Task: estimate the GGA-PBE result for Zn substituting for Co in Fe2CoNi [P4/mmm] (12.5% Zn).
Answer: N(E) within ~0.4 eV of EF 1.093 states/eV per atom, spin polarization P close to the Fermi level -70.86 %, total magnetic moment per cell 60.92 μB and max. atomic spin moment ms 2.739 μB

Task: estimate the HSEsol result for a two-dimensional structure of BiSb5Te9 [No. 8] (1L nanosheet).
Answer: electron affinity 4.34 eV

Q: What does GGA-PBEsol give for the (100) face of YMnSi (yttrium manganese silicide) [No. 129] (film thickness 9.7 Å)?
A: The E_surf is 1.83 J m-2.

Q: What does PBE+rVV10L give for a two-dimensional structure of ordered GaTe0.5Se0.5 [No. 160] (1L nanosheet)?
A: The theoretical smallest direct gap is 1.215 eV.
As measured, GaTe0.5Se0.5 (alloy, monoclinic, C2/m) has a band gap of 1.8 eV (nanostructure, photoluminescence).